Computed values

According to GFN1-xTB (tight binding), P substituting for Ge (next to 4 Si) in Si7C3Ge4 (R3m) (25% P) has an electronic density of states near the Fermi level (within about 0.4 eV) of 0.214 states/eV per atom.

At the r2SCAN level, HfTiO4 (I4_1/amd, tetragonal) shows a volume per atom of 12.1 Å^3/atom.

According to SevenNet-l3i5+D3(BJ) (machine-learned potential), rutile ZnF2 (P4_2/mnm, tetragonal) has a volume per atom of 12.0 Å^3/atom. As measured, it has a volume of 11.56 Å³/atom (293 K, diffraction).

At the LDA level, Ag substituting for Au in Au (Fm-3m) (1 in 27) (remark: doubtful) shows an electronic density of states near the Fermi level (within about 0.4 eV) of 0.278 states/eV per atom.

At the MACE-MPA-0 (machine-learned potential) level, SnSiO4 (P2_1, monoclinic) shows a bulk modulus B of 32 GPa.

According to PBE+D3(BJ), ZrTiCl6 (P-31m, trigonal) has a ΔE_f of -1.80 eV per atom.

At the PBE level, a neutral vacancy on the zinc sublattice (VZn) (site 1 of 2) in Cd3HgZn2Se6 (P3m1, trigonal) (36-atom host supercell) shows an avg. 1NN radial relaxation around the defect (+ outward, − inward) of -0.004 angstrom and a maximum atomic displacement in the host lattice of 0.269 angstrom.

According to PBEsol, W2CoNi (Pmmm, orthorhombic) has a volume per atom of 12.8 Å^3/atom.

At the revPBE level, fcc Pt shows a volume per atom of 15.8 Å^3/atom. In experiments on it, the volume is 15.09 Å³/atom (diffraction).

At the r2SCAN level, CdCl2 (P-4m2) shows a theoretical band gap E_g of 3.51 eV. When CdCl2 (phase not stated) is measured, the band gap is 6.7 eV (35 K, approximate, onset of interband transition above exciton peak, reflectance).

According to WC, Mg3ZnS4 (P-43m, cubic) has a theoretical band gap E_g of 2.83 eV.

At the PBEsol0 level, a neutral vacancy on the tungsten sublattice (VW) in WMoSSe3 (P3m1, trigonal) (-2% biaxial strain in the (0001) plane, 24-atom supercell) (remark: doubtful: the moment doesn't fit the electron count, so bands are partly filled on this k-mesh) shows a total magnetization of the cell of 1.5 Bohr magnetons and a maximum local spin moment of 0.144 Bohr magnetons.

According to PBE, a (111) slab of K2S (Fm-3m, cubic) (17.2 Å thick film) has a γ_surf of 0.17 J/m².

At the AM05 level, a (0001) film of Ti (about 12 Å thick, with Zr for the outermost Ti) shows a work function φ of 2.82 eV.

According to PBEsol, Au substituting for Ag in AgCuAl2 (P4mm) (1 in 8) has an electronic density of states near the Fermi level (within about 0.4 eV) of 0.394 states/eV per atom.

According to SevenNet-l3i5 (machine-learned potential), Ga4AlAs2P2Sb (Cm, monoclinic) has a bulk modulus B of 64 GPa.

At the r2SCAN level, Ag2Ga2TeSe3 (Fmm2, orthorhombic) shows a unit cell dimension a of 7.991 angstrom, a length of lattice vector b of 8.192 angstrom and a lattice constant c of 12.80 angstrom.

At the PBEsol level, nitrogen on the oxygen site (NO) (site 2 of 6) in Mg3CdZn2O6 (P3m1, trigonal) (dopant: N, 16.7%) shows a unit cell dimension a of 3.034 angstrom, a lattice constant c of 15.25 angstrom, a mean dopant–neighbour distance over the 6 closest atoms of 2.167 angstrom and a change in average atomic volume of 0.817 %.

According to PBE+D3(BJ), Mg2CdZn3O6 (Pmmm, orthorhombic) has a theoretical band gap E_g of 0.92 eV.

At the PBEsol level, a neutral vacancy on the silicon sublattice (VSi) in MnP-type PdSi (32-atom host supercell) shows an avg. 1NN radial relaxation around the defect (+ outward, − inward) of -0.001 angstrom and a maximum atomic displacement in the host lattice of 0.099 angstrom.

At the PET-OMat-S (machine-learned potential) level, a (110) slab of TiCo2Al (P4/mmm, tetragonal) (8.3 Å thick film) shows a γ_surf of 1.88 J/m².

According to HSE06@PBE, a (100) slab of Ag2GeS3 (Cmc2_1, orthorhombic) (17.5 Å thick film) has a theoretical direct band gap of 1.927 eV. Experiment gives bulk Ag2GeS3 (Cmc21) a smallest direct gap of 2.13 eV (powder, UV-vis diffuse reflectance).

At the r2SCAN level, double perovskite Ca3WO6 shows a unit cell dimension a of 5.545 angstrom, a length of lattice vector b of 5.834 angstrom, a lattice constant c of 9.719 angstrom and a β angle of the conventional unit cell of 124.5 °. In the lab, Ca3WO6 (P21/c) shows a = 5.546, b = 5.809 Å (powder X-ray diffraction, on the paper's own axes).

At the PBEsol level, MgCdZnTe3 (P6_3mc, hexagonal) (remark: without LO-TO splitting) shows a maximum zone-center phonon frequency (no LO-TO splitting) of 281 1/cm.

At the HSE06@PBE level, a (110)-oriented film of NaCl (~8 Å thick) shows a theoretical direct band gap of 5.596 eV.

According to PBEsol, TiGaCl6 (R3, rhombohedral) (remark: doubtful: it includes the strain energy of another functional's geometry) has a ΔE_f of -1.42 eV per atom.

According to PBEsol, a (111) slab of strontiofluorite (SrF2) (13.3 Å thick film) has an IP of 7.75 eV. In the lab, SrF2 (Fm-3m) shows an ionisation energy of 10.96 eV (printed as work function, Fermi energy plus half the gap).

At the PBE level, SnGe2O6 (C2, monoclinic) shows a G_VRH of 16.90 GPa, an aggregate Young's modulus Y (VRH) of 42.54 GPa, a polycrystalline Poisson's ratio ν (Hill average) of 0.258, an isotropic aggregate V_P of 3.495 km/s, a S-wave velocity of the polycrystalline material of 1.995 km/s and an elastic Debye temperature θ_D of 263.9 K.

At the PBEsol level, HfTa2C3 (P-3m1, trigonal) shows a unit cell dimension a of 3.178 angstrom and a lattice constant c of 7.777 angstrom.

According to PBEsol, NaNbO3 (R3c, rhombohedral) has a theoretical band gap E_g of 2.67 eV. Experimentally, NaNbO3 (Pbcm) has a band gap of 3.4 eV (approximate typical value).

At the LDA level, a neutral Pd vacancy in LiPd2Sn (Fm-3m) (32-atom cell) shows an electronic density of states near the Fermi level (within about 0.4 eV) of 0.383 states/eV per atom.

At the MACE-MPA-0 (machine-learned potential) level, Ni3In2Bi2 (C2/m, monoclinic) shows a lowest optical phonon frequency at Γ (imaginary shown as negative) of 53.52 1/cm.